DFT results

Q: What does vdW-DF-cx give for a two-dimensional (2D) nanosheet of CuSnO2 (#99) (2L) (remark: doubtful)?
A: The density of states within about 0.2 eV of the Fermi level is 0.401 states/eV per atom.

Q: What does HSE06@PBE give for the (0001) surface of alpha-Ga2O3 (R-3c) (9.1 Å film)?
A: The ionization potential is 8.19 eV.

Q: What does LAK give for a neutral Nb-on-Pb antisite in Pb2AlNbO6 (Pm) (30-atom cell) (remark: doubtful: the moment doesn't fit the electron count, so bands are partly filled on this k-mesh)?
A: The net spin moment of the cell is 2.167 μB and the largest spin moment on one atom is 1.639 μB.

Task: estimate the DFT (r2SCAN) result for WHfO4 (#47).
Answer: calculated band gap 0.00 eV

Q: What does DFT (PBE) give for the (101) surface of LaMn2Si2 (I4/mmm) (3.8 Å film)?
A: The surface energy is 1.72 J/m2.

Task: estimate the DFT (PBEsol) result for CdSnMg2Se4 (#123).
Answer: density of states within about 0.4 eV of the Fermi level 0.113 states/eV per atom

Q: What does DFT (PBEsol) give for a neutral B monovacancy (V_B) in GaBP2 (#160) (28-site supercell)?
A: The calculated widest gap near the Fermi level is 0.675 eV and the calculated gap between filled and empty levels is 0.000 eV.

Task: estimate the DFT (PBEsol) result for an ordered Ta0.5Nb0.5N(11-20) slab (#187) (6.0 Å thick) (remark: doubtful: it includes the strain energy of another functional's geometry).
Answer: surface energy 2.96 J/m2

Task: estimate the PBE+D3(BJ) result for In4TeSe2S (#156).
Answer: lattice constant a 4.069 Å and lattice constant c 16.89 Å

Task: estimate the DFT (LDA) result for a Fe2MoTi(110) slab (#123) (6.3 Å thick).
Answer: magnetic moment 0.11 μB/atom

Q: What does DFT (PBE) give for rhombohedral GeSb2Te4?
A: The lattice constant a is 4.324 Å and the lattice constant c is 39.44 Å.
Measurements on it find a = 4.25, c = 41 Å (selected-area electron diffraction).

Task: estimate the vdW-DF2 result for a ReTaSi4(110) slab (#12) (9.0 Å thick) (remark: doubtful: it includes the strain energy of another functional's geometry).
Answer: surface energy 1.28 J/m2

Q: What does DFT (LDA) give for an ordered Al0.5Ga0.5As(100) slab (#115) (6.1 Å thick)?
A: The calculated smallest direct gap is 0.684 eV.

Q: What does HSEsol give for ordered RbTe0.5S0.5 (#143)?
A: The calculated widest gap near the Fermi level is 1.810 eV and the calculated gap between filled and empty levels is 1.810 eV.

Q: What does vdW-DF-C09 give for TiCa2GeN4 (#82)?
A: The hole mass (harmonic mean over directions) is 1.666 m_e, the highest zone-centre vibration of the computed cell is 770.1 cm⁻¹ and the energy of mixing from CaGeN2 and CaTiN2 in the I-42d structure is 37.87 meV/atom.

Q: What does DFT (PBEsol) give for a CoPtFeMn(110) slab (#99) (6.0 Å thick)?
A: The magnetic moment is 2.19 μB/atom.